Simulation summary

With HSE06, we obtain for Ba2HgPt3Sn4 in #115 a calculated band gap of 0.00 eV.

Calculations on FeBi2F8 in C2/m (+1.5% biaxial strain in the (001) plane, other dimensions held) with r²SCAN+rVV10 yield a largest spin moment on one atom of 3.530 μB, an energy relative to the unstrained cell of 3.535 meV/atom and a mean in-plane stress, positive in tension of 2.576 GPa.

With PET-OMat-S (machine-learned potential), we obtain for V5In4 in I4/mmm a volume of 17.3 Å³ per atom.

Calculations on Bi2Hf3Sb in #63 with PBEsol yield an elastic Debye temperature of 251.6 K.

With SevenNet-0+D3(BJ) (machine-learned potential), we obtain for La2Y3ScS9 in P3m1 a volume of 23.1 Å³ per atom.

With r2SCAN, we obtain for Al3CoHfNi2Zr2 in #38 (-2% (001) biaxial strain) a longest distance from Al to its first shell of neighbours of 2.996 Å and a strain normal to the (001) plane of 2.087 %.

Calculations on Pb3Si5Y4 in #5 with r2SCAN yield a density of 6.368 g/cm³, a mean distance to the nearest neighbour of 2.673 Å, a lattice constant a of 5.704 Å, a lattice constant b of 18.02 Å, a lattice constant c of 5.672 Å and a β of the conventional cell of 91.20 °.

Calculations on Ga2SeSi in #39 with r²SCAN-L yield a hole mass (harmonic mean over directions) of 0.321 m_e and an energy relative to the I-42d order of 23.60 meV/atom.

Measurements on Ta (P-421m) find a volume of 18.44 Å³/atom (295 K, diffraction). With r2SCAN, we obtain for Ta in #225 a volume of 18.7 Å³ per atom.

Calculations on Co3CrTe4 in #215 with MACE-MPA-0 (machine-learned potential) yield a bulk modulus of 34 GPa.

Calculations on BCIn2Ir2Rh4 in #139 with vdW-DF-C09 (remark: doubtful: it includes the strain energy of another functional's geometry) yield an energy of formation of -0.16 eV per atom.

Calculations on BiLi3 in #194 with PBEsol yield a volume of 20.6 Å³ per atom.

Experiment gives C4H6 (C2/m) a = 7.159, b = 6.455, c = 4.078 Å (5 K, high-resolution neutron powder diffraction, on the paper's own axes). Calculations on C4H6 in #12 (-1.5% (001) biaxial strain) with r²SCAN+D3(BJ) (remark: doubtful) yield a lattice constant a of 7.206 Å, a lattice constant b of 6.101 Å and a lattice constant c of 3.996 Å.

With HISS, we obtain for AlCu2Pt2 in #166 a volume of 13.8 Å³ per atom.

With HISS+SOC, we obtain for Ba4Ga2GeIr4Si in #107 a density of states within about 0.4 eV of the Fermi level of 0.470 states/eV per atom.

With PBEsol, we obtain for stannite-type CuInMn2Se4 an energy of formation of -0.35 eV per atom.